Simulation summary

compound & space group & expt. & method & remark & result \\
\hline
TaBiBa$_{2}$O$_{6}$ & C2/m, no. 12 & TaBiBa2O6 (R-3): band gap 3.2 eV (film, 40 nm, optical absorption) & hybrid DFT (HSE06) & - & theoretical minimum direct band gap 3.60 eV; theoretical E$_{g}$ (with SOC) 2.91 eV \\
Ga$_{3}$CuAs$_{2}$Se$_{2}$ & P$\bar{4}$m2, no. 115 & - & hybrid DFT (HSE06) & - & theoretical minimum direct band gap 0.94 eV; theoretical E$_{g}$ (with SOC) 0.86 eV; density 5.34 g/cm3; energy relative to competing phases 10 meV/atom \\
V$_{2}$Ba$_{3}$O$_{7}$ & I4/mmm, no. 139 & - & hybrid DFT (HSE06) & - & theoretical minimum direct band gap 1.82 eV \\
Y$_{2}$Te$_{2}$Se & P$\bar{3}$m1, no. 164 & - & HSE06+D3 & - & theoretical minimum direct band gap 1.92 eV; theoretical E$_{g}$ (with SOC) 0.84 eV; density 5.59 g/cm3; energy relative to competing phases 151 meV/atom \\
Ta$_{3}$LuO$_{9}$ & P2$_{1}$/m, no. 11 & - & hybrid DFT (HSE06) & - & theoretical minimum direct band gap 5.11 eV \\
BiAlCdTe & R3m, no. 160 & - & hybrid DFT (HSE06) & - & theoretical minimum direct band gap 0.56 eV \\
Al$_{4}$CdO$_{7}$ & C2/c, no. 15 & - & hybrid DFT (HSE06) & - & theoretical minimum direct band gap 4.92 eV; density 3.78 g/cm3; energy relative to competing phases -3 meV/atom \\
CdMgGe$_{2}$As$_{4}$ & I$\bar{4}$, no. 82 & - & hybrid DFT (HSE06) & - & theoretical minimum direct band gap 1.11 eV \\
příbramite (CuSbSe$_{2}$) & Pnma, no. 62 & - & hybrid DFT (HSE06) & - & theoretical minimum direct band gap 1.30 eV \\
luzonite-type In$_{0.75}$Ga$_{0.25}$As & P$\bar{4}$3m, no. 215 & In0.75Ga0.25As (alloy, F-43m): band gap 0.57 eV (13 K, photoluminescence) & r2SCAN+rVV10 & - & theoretical minimum direct band gap 0.24 eV \\
Rb3DyV2O8 & P-3m1 & - & hybrid DFT (HSE06) & 4f levels left out & theoretical minimum direct band gap 5.11 eV \\
Sr$_{5}$As$_{2}$P$_{6}$ & C2/m, no. 12 & - & hybrid DFT (HSE06) & - & theoretical minimum direct band gap 1.78 eV \\
Cu2CdSiSeS3 & Pmn21 & - & hybrid DFT (HSE06) & - & theoretical minimum direct band gap 2.08 eV \\
Sn$_{4}$Cu$_{3}$BaO$_{12}$ & Im$\bar{3}$, no. 204 & - & r2SCAN+U & - & theoretical minimum direct band gap 2.02 eV \\
TiMn$_{2}$O$_{4}$ & P4$_{3}$22, no. 95 & - & r2SCAN+U & - & theoretical minimum direct band gap 1.93 eV \\
stannite HgCu$_{2}$GeTe$_{4}$ & I$\bar{4}$2m, no. 121 & density 6.783 g/cm³ (stannite, 300 K, X-ray) & hybrid DFT (HSE06) & - & theoretical minimum direct band gap 0.42 eV; density 6.56 g/cm3; energy relative to competing phases -13 meV/atom \\
Ta3O7F & Cmmm & - & hybrid DFT (HSE06) & - & theoretical minimum direct band gap 3.41 eV \\
MoTmO$_{4}$ & C2/c, no. 15 & - & hybrid DFT (HSE06) & 4f levels left out & theoretical minimum direct band gap 1.55 eV \\
HgHS & P2$_{1}$/c, no. 14 & - & hybrid DFT (HSE06) & - & theoretical minimum direct band gap 2.52 eV \\
BeCu$_{2}$SiTe$_{4}$ & I$\bar{4}$, no. 82 & - & HSE06+D3 & - & theoretical minimum direct band gap 1.88 eV; density 5.86 g/cm3; energy relative to competing phases -15 meV/atom \\
NbZrO$_{4}$ & C2/m, no. 12 & - & r2SCANh & - & theoretical minimum direct band gap 1.26 eV; theoretical E$_{g}$ (with SOC) 1.01 eV; density 4.94 g/cm3; energy relative to competing phases 111 meV/atom \\
TaInMg$_{2}$O$_{6}$ & R3, no. 146 & - & r2SCAN+rVV10 & - & theoretical minimum direct band gap 4.56 eV \\
sodalite-type Al$_{6}$Ca$_{4}$O$_{13}$ & - & - & DFT (r2SCAN) & - & theoretical minimum direct band gap 4.53 eV \\
Ba4Ti3O10 & Fmm2 & - & r2SCANh & - & theoretical minimum direct band gap 3.86 eV; theoretical E$_{g}$ (with SOC) 3.62 eV; density 6.00 g/cm3; energy relative to competing phases 3 meV/atom \\